[PBEsol] cubic BaF2 (space group No. 225): volume = 19.2 Å³ per atom [observed: volume = 19.86 Å³/atom (diffraction)]
[PBEsol] tetragonal YC2, at 3 GPa: volume = 13.1 Å³ per atom [observed: YC2 (I4/mmm) at ambient pressure: volume = 13.95 Å³/atom (diffraction)]
[LDA] defect chalcopyrite ZnGa2Te4: volume = 28.4 Å³ per atom
[PBE] CdHgSeTe (space group R3m): volume = 33.3 Å³ per atom